Simulation summary

Compound & Space group & Case & expt. & Method & Remark & Result \\
\hline
open-framework silicon (Si24) & - & biaxial ε$_{∥}$ = -2.25%, (001) plane & unstrained Si (Cmcm): smallest direct gap = 1.51 eV (single crystal, optical absorption) & GW (G0W0@PBE) & - & calculated smallest direct gap 1.019 eV \\
rhombohedral ordered LiCl$_{0.5}$I$_{0.5}$ & R-3m & - & - & RPBE & - & calculated smallest direct gap 3.610 eV \\
rock-salt hafnium nitride & Fm-3m & cell parameters taken from HfC & - & LDA & without LO-TO splitting & highest Γ-point phonon frequency 446 1/cm \\
tetragonal Sr$_{2}$TiSnO$_{6}$ & I4/m & - & - & GGA-PBEsol & doubtful & m$_{h}$* (harmonic average over directions) 1.683 m0 \\